Computed values

| Crystal | Space group | Case | Functional | Remark | Result | experimental value |
|---|---|---|---|---|---|---|
| SnNa₂TeO₆ | R3 | - | r2SCAN+D3(BJ)-ATM | - | static permittivity 7.3 | - |
| Li₅Se | P6̄2m | cell parameters taken from Ag₅Se | MS2 | - | density of states within about 0.2 eV of the Fermi level 0.312 states/eV per atom | - |
| In₂B₃AsBi₄ | R3m | - | GGA-PBEsol | without LO-TO splitting | top optical phonon 591 cm⁻¹ | - |
| TeO₂ | Fdd2 | uniaxial ε_[010] = +2%, ε⊥ = 0 | HSE06+BSE | doubtful: the k-points may have missed a band edge, or a crossing of bands | binding energy of the lowest direct exciton 0.582 eV | - |
| Ni₃N | P6₃22 | +2.4% (101̄0) biaxial strain, out-of-plane dimension fixed | BEEF-vdW | - | density of states within about 0.2 eV of the Fermi level 0.703 states/eV per atom; energy relative to the unstrained cell 13.48 meV/atom; mean in-plane stress, positive in tension 8.273 GPa | - |
| SnO2 | Fddd | - | r²SCAN | - | volume 13.7 Å³ per atom | SnO2 (P42/mnm): volume 11.91 Å³/atom (diffraction) |
| GaInLu₄N₆ | P2/m | - | DFT-LDA | - | theoretical smallest direct gap 0.915 eV | - |
| Fe₃N | P6₃22 | - | PET-OMat-S (machine-learned potential) | without LO-TO splitting | top optical phonon 513 cm⁻¹ | - |
| Zr4C3N | Pm-3m | - | HSE | - | energy of formation -1.28 eV per atom | - |
| GaCuBeTe₃ | Cm | - | HSE | - | lowest optical phonon at the zone centre (negative if imaginary) 58.12 cm⁻¹ | - |
| Nb₃SeS₈ | C2/m | - | rVV10 | without LO-TO splitting | top optical phonon 352 cm⁻¹ | - |
| Al₂CuPt₂Ru | P4̄m2 | - | mBEEF | - | energy of formation -0.36 eV per atom | - |